Simulation summary

Ba3SiS3O2 (Cmm2)
functional: DFT-HSE06
remark: doubtful: the cell and its end members may not have kept one structure
Ba3SiO5–Ba3SiS5 mixing energy (P-43m endmembers as reference): -21.07 meV per atom

Rb2Te5 (C2/m), (001) surface, 5.1 Å film
functional: PET-MAD-S 1.6 (machine-learned potential)
surface energy: 0.17 J m⁻²

Ta4SnC2As (P-6m2), Zr_Ta defect (site 1 of 2), 1 in 16
functional: rev-vdW-DF2
remark: doubtful: it includes the strain energy of another functional's geometry
ΔE_sub: -0.92 eV

Rb4CuSi2O7 (P-1), Va_O^{0} defect (site 4 of 4), 28-atom cell, from the pure elements
functional: DFT-HSE06
energy of formation: 4.95 eV

Au5Sn2Sb2 (C2/m)
functional: DFT-r2SCAN
ΘD (elastic): 122.2 K

rock-salt InN (Fm-3m), Cd substituting for In, 1 in 16
functional: DFT-HSE06
calculated width of the largest electronic gap close to EF: 0.767 eV
calculated occupied-unoccupied gap: 0.000 eV
experiment: undoped InN (P63mc): band gap 0.7 eV (300 K, direct)

In4AlAsSb4 (P1), Sn_In defect (site 4 of 4), 1 in 12
functional: GAM
remark: doubtful: it includes the strain energy of another functional's geometry
ΔE_sub: 0.23 eV

TaIrCo (P6_3/mmc)
functional: PET-OMat-S (machine-learned potential)
E_form: -0.47 eV atom⁻¹

PtNiSi (P4/nmm), Ge substituting for Si, 1 in 8
functional: DFT-r2SCAN
lattice constant a: 3.566 angstrom
c: 6.020 angstrom
average distance from the dopant site to its 9 nearest neighbors: 2.499 angstrom
per-atom volume change ΔV/V0: 0.934 %

EuIn4, (110) film, about 9 Å thick, with Sn for the outermost In
functional: HISS
net magnetization: 1.43 Bohr magnetons per atom

Cd2OSe (I-42d)
functional: HSEsol
cell volume per atom: 21.1 Å³/atom

PdCuGaO4 (Imma)
functional: PBEsol0
calculated width of the largest electronic gap close to EF: 1.452 eV
calculated occupied-unoccupied gap: 1.452 eV

Tl2MnCl2Br4(1 0 1) surface (I4/mmm), 5.7 Å film
functional: DFT-HSE06
E_vac − E_VBM: 7.33 eV

Pb4SnS5(1 0 0) surface (C2/m), 12.0 Å film
functional: r²SCAN+rVV10+SOC
electron affinity (EA): 3.91 eV

Sr2SnGe2 (P4/mbm), Va_Sn^{0} defect, 30-atom cell, from the pure elements
functional: DFT-r2SCAN
remark: doubtful: the cell's symmetry or starting geometry may have kept it from a lower structure
energy of formation: 1.29 eV

In3Ga3PSb5 (Cm), Cd_In defect (next to 1 P and 3 Sb), 1 in 9
functional: DFT-HSE06
ΔE_sub: 0.67 eV

RhCoAl2(1 1 0) surface (Fm-3m), 16.4 Å film
functional: MS-B86bl
DOS within ~0.2 eV of EF: 0.368 states/eV per atom

ScAg2Zn (P4mm)
functional: PET-OMAD-S (machine-learned potential)
bulk modulus B: 93 GPa

SrCu2In5(0 0 1) surface (C2/m), 8.1 Å film
functional: DFT-PBEsol
surface energy: 0.75 J m⁻²

CdHgZn3Se5 (Imm2)
functional: DFT-PBEsol
speed of sound (shear waves, polycrystal): 1.883 km/s
ΘD (elastic): 216.3 K

Cu3Ag3Sn2Sb2 (Pm)
functional: PET-OMat-S (machine-learned potential)
cell volume per atom: 20.0 Å³/atom

Ti3Ta4VC4 (P3m1)
functional: r²SCAN+SOC
DOS within ~0.4 eV of EF: 0.576 states/eV per atom

WInO4(0 1 0) surface (Cmmm), 10.5 Å film
functional: HSEsol
DOS within ~0.2 eV of EF: 0.389 states/eV per atom

barium tungstate (C2/c), As_W defect, 1 in 4
functional: DFT-HSE06
lattice constant a: 5.619 angstrom
c: 12.80 angstrom
average distance from the dopant site to its 4 nearest neighbors: 1.687 angstrom
per-atom volume change ΔV/V0: -0.756 %

cupric oxide(1 0 0) surface (I4/m), 3.4 Å film
functional: DFT-HSE06
remark: doubtful: it includes the strain energy of another functional's geometry
surface energy: 0.30 J m⁻²

La2Cl5At (Pm)
functional: DD-RSH-CAM
calculated width of the largest electronic gap close to EF: 5.174 eV
calculated occupied-unoccupied gap: 5.174 eV

FeGeO3 clinopyroxene (C2/c), (001) surface, 5.0 Å film
functional: DFT-r2SCAN
electron affinity (EA): 4.00 eV

tellurium (P3_121)
functional: rSCAN
cell volume per atom: 36.1 Å³/atom
experiment: volume 33.77 Å³/atom (diffraction)

Mn3FeNi12 (Cmmm), Va_Ni^{0} defect (site 4 of 5), 32-atom cell, from the pure elements
functional: DFT-HSE06
remark: doubtful: it includes the strain energy of another functional's geometry
energy of formation: 2.13 eV

half-Heusler ZrNiGe(1 1 0) surface, 4.1 Å film
functional: rVV10
electron affinity (EA): 3.92 eV

RbSb2Se4 (P-1), As_Se defect (site 3 of 4), 1 in 24
functional: r²SCAN+D3(BJ)-ATM
ΔE_sub: 1.72 eV

Y6Pd4MgGa (I4/mmm)
functional: LAK
remark: doubtful: it includes the strain energy of another functional's geometry
E_form: -0.66 eV atom⁻¹